Simulation summary

CaH2GeO4 [I-42d] (at 6 GPa) was studied in LAK, where its calculated bandgap energy equals 5.36 eV.
Experiment gives unstrained FeInO3 (P63/mmc) a volume of 11.67 Å³/atom (296 K, diffraction). Within DFT (PBE), FeInO3 [R32] (-1.5% uniaxial strain parallel to [0001]) is found to have an atomic volume of 11.7 Å³ per atom.
Within r²SCAN+D3(BJ), Al3AsSb2 [I-4m2] is found to have a calculated bandgap energy of 1.32 eV.
NaRbSe [F-43m] was studied in MACE-MPA-0 (machine-learned potential), where its atomic volume equals 36.8 Å³ per atom.
BiSb3S2Te4 [Cm] (+0.8% uniaxial strain parallel to [100]) was studied in PBE+D3(BJ) (remark: doubtful: the gap is so narrow that the bands may be crossed or inverted), where its calculated bandgap energy equals 0.14 eV.
Within DFT-LDA, Sb2S3 [R-3m] (remark: without LO-TO splitting) is found to have a top zone-centre optical mode of 289 cm⁻¹.
Within DFT (PBE), TaPbS2 [P63/mmc] is found to have an atomic volume of 22.3 Å³ per atom.
Within DFT (PBE), CrRb2F6 [Fm-3m] ((001) biaxial strain, ε = +1%) is found to have a magnetization M of 0.22 Bohr magnetons per atom.
In the lab, SiO2 (P3221) shows a volume of 12.57 Å³/atom (diffraction). α-quartz SiO2 [P3221] was studied in non-SCC DFTB (tight binding), where its atomic volume equals 12.3 Å³ per atom.
Within optB88-vdW, Ge4SSeTe2 [Pm] (-1.6% biaxial strain in the (001) plane) is found to have a strain energy of 3.930 meV/atom and an average in-plane normal stress (+ tensile, − compressive) of -1.467 GPa.
ordered In0.5Ga0.5N [R3m] (-0.5% uniaxial strain parallel to [0001]) was studied in GFN1-xTB (tight binding), where its strain energy equals 0.141 meV/atom and its uniaxial normal stress (compression negative) equals -0.628 GPa.
Within DFT (PBE), BiMnMg [F-43m] is found to have a calculated bandgap energy of 0.00 eV.
Within r2SCAN meta-GGA, Zr3Si5C8 [P3m1] is found to have a harmonic average of the effective mass of holes over crystal directions of 0.389 mₑ.
Within DFT (PBE), RuNiAl2 [P4/mmm] (+4.5% shear strain between [100] and [001]) is found to have a mean nearest-neighbour distance of 2.518 Å, a d_min(Al–first shell) of 2.513 Å and a maximum first-shell Al–neighbour separation r_max of 3.003 Å.
Within PBE+D3(BJ), GaVO2Se2 [P-6m2] (on the lattice of InVO2Se2) is found to have a mean nearest-neighbour distance of 2.415 Å and an average distance from the Ga site to its 6 nearest neighbors of 2.840 Å.
As measured, unstrained Ge (4-layer polytype, P63/mmc) has a highest zone-centre phonon of 299 cm⁻¹ (powder, Raman). Within PET-OMat-S (machine-learned potential), hexagonal-diamond Ge [P63/mmc] (-3% biaxial strain in the (0001) plane, other dimensions held) (remark: without LO-TO splitting) is found to have a top zone-centre optical mode of 298 cm⁻¹.